Simulation summary

Ta2N (ditantalum nitride) in P-31m, no. 162, F(N) center (site 1 of 2), 1 out of 9 | DFT-PBEsol | substitution energy: 3.43 eV
KNaO in Cmmm, no. 65 | DFT-PBEsol | theoretical energy band gap: 0.75 eV
PbSnS2 in P3m1, no. 156 | rVV10 | electronic density of states near the Fermi level (within about 0.4 eV): 0.047 states/eV per atom
Hf2IrSi2, thin (100)-oriented layer, roughly 8 angstroms thick, using the ordered phase's crystallographic axes | DFT-PBEsol | a: 5.265 Å | cell parameter along the b axis: 8.098 Å | mean nearest-neighbour distance: 2.528 Å | height difference Δz between the highest and lowest atoms: 5.942 Å
Pb3CdSn3Te7 in P1, no. 1, neutral V(Te) center (site 7 of 7), relative to the pure elements, supercell of 28 atoms | r2SCAN+SOC (remark: doubtful: it includes the strain energy of another functional's geometry) | formation energy E_f: 1.95 eV
W2SnS5Te in Cm, no. 8, 2D slab, 2-layer slab | rVV10 (remark: doubtful) | E_vac − E_CBM: 5.70 eV
Zr3FeN in Cmcm, no. 63 | PET-OMat-S (machine-learned potential) | average volume per atom: 16.2 Å³ per atom
IrCo2Cu2Al5(010) in C2/m, no. 12, 8.0 Å thick film | DFT-r2SCAN | E_surf: 1.86 J m-2
AuCu5Sn6 in P-31m, (11-20) surface, 10.8 Å film | DFT-HSE06 (remark: doubtful: it includes the strain energy of another functional's geometry) | E_surf: 0.81 J m-2
C15 NbCo2 | DFT-r2SCAN | a: 6.674 Å; vs lab value: a = 6.784 Å (X-ray powder diffraction)
Hf6HgBi2 in P-62m, no. 189 | DFT-HSE06 | ΔH_f: -0.17 eV/atom
HgZn3STe3 in P3m1 | DFT-PBEsol (remark: without LO-TO splitting) | maximum zone-center phonon frequency (no LO-TO splitting): 303 cm^-1
CaNi4Si6 in I-42m, no. 121 | DFT-HSE06 | electronic density of states near the Fermi level (within about 0.4 eV): 0.262 states/eV per atom
AgS2 in Pa-3, (001) surface, 9.2 Å film | DFT-HSE06 (remark: doubtful: it includes the strain energy of another functional's geometry) | E_surf: 0.22 J m-2
MnCo3(100) in I4/mmm, no. 139, 8.6 Å thick film | HSEsol | theoretical energy band gap: 0.00 eV
PdAl2 in Fm-3m, no. 225 | DFT-PBEsol (remark: doubtful) | electronic density of states near the Fermi level (within about 0.4 eV): 0.344 states/eV per atom